Calculated properties

Within r2SCAN, La3YAl8 [P3m1] is found to have a cell volume per atom of 22 A^3/atom. Within MACE-MPA-0 (machine-learned potential), CuHg2InTe4 [#8] (+1.2% biaxial strain in the (010) plane) is found to have a cell volume per atom of 35 A^3/atom. In experiments on unstrained ScAlCO (R-3m), the volume is 11.55 Å³/atom (293 K, diffraction). Within r2SCAN, ScAlCO [#186] (-0.8% uniaxial strain along [1-100]) is found to have a cell volume per atom of 12 A^3/atom. When VB2 (P6/mmm) is measured, the volume is 7.82 Å³/atom (diffraction). VB2 [#194] was studied in r2SCAN, where its cell volume per atom equals 8 A^3/atom. LuWO4 [#65] was studied in PBEsol, where its cell volume per atom equals 12 A^3/atom. Within MACE-MPA-0 (machine-learned potential), Y2HfC3 [#139] is found to have a cell volume per atom of 15 A^3/atom. Within MACE-MPA-0 (machine-learned potential), Pt3InSb [P-6m2] is found to have a cell volume per atom of 20 A^3/atom. In the lab, Ba3P6N8O6 (P-3) shows a volume of 13.03 Å³/atom (297 K, diffraction). Ba3P6N8O6 [P-3] was studied in PBEsol, where its cell volume per atom equals 13 A^3/atom. Within rVV10, MoVSe4 [#187] is found to have a cell volume per atom of 21 A^3/atom. MgFePt2 [#123] (-0.5% biaxial strain in the (001) plane) was studied in revTPSS, where its cell volume per atom equals 14 A^3/atom. RbHS [#160] (at 3 GPa) was studied in r²SCAN+D3(BJ), where its cell volume per atom equals 21 A^3/atom. Experimentally, unstrained ZnTe (F-43m) has a volume of 28.22 Å³/atom (diffraction). ZnTe [#181] (+2.25% uniaxial strain along [0001]) was studied in r2SCAN, where its cell volume per atom equals 26 A^3/atom. Within r²SCAN+rVV10, Hf3Se2 [I4/mmm] is found to have a cell volume per atom of 21 A^3/atom. MgZrIrCu [#216] was studied in r2SCAN, where its cell volume per atom equals 16 A^3/atom. Within r2SCAN, Mg2SiSe4 [#121] is found to have a cell volume per atom of 27 A^3/atom. Within HSE06+D3, CaAgSeCl [#166] (+3% biaxial strain in the (0001) plane) is found to have a cell volume per atom of 25 A^3/atom. Within r2SCAN, Ba4N2ClI [#166] is found to have a cell volume per atom of 30 A^3/atom. Within r2SCAN, NbCoSi [#216] (+1.5% uniaxial strain along [111]) is found to have a cell volume per atom of 15 A^3/atom. In experiments on CsPbBr3 (Pnma), the volume is 39.83 Å³/atom (diffraction). CsPbBr3 [#167] was studied in r2SCAN, where its cell volume per atom equals 41 A^3/atom. MgZnGeS4 [#82] was studied in SevenNet-l3i5 (machine-learned potential), where its cell volume per atom equals 22 A^3/atom. Within r2SCAN, La3FeBi [#160] (+1% biaxial strain in the (0001) plane) is found to have a cell volume per atom of 30 A^3/atom. Within r²SCAN+SOC, RbKSb2S4 [#5] (+0.8% biaxial strain in the (001) plane) is found to have a cell volume per atom of 32 A^3/atom. In the lab, CdSe (P63mc) shows a volume of 28.05 Å³/atom (diffraction). Within mBEEF, wurtzite CdSe [#186] is found to have a cell volume per atom of 29 A^3/atom. Y5InN6 [#10] (+1.6% biaxial strain in the (010) plane) was studied in r²SCAN+D3(BJ), where its cell volume per atom equals 15 A^3/atom.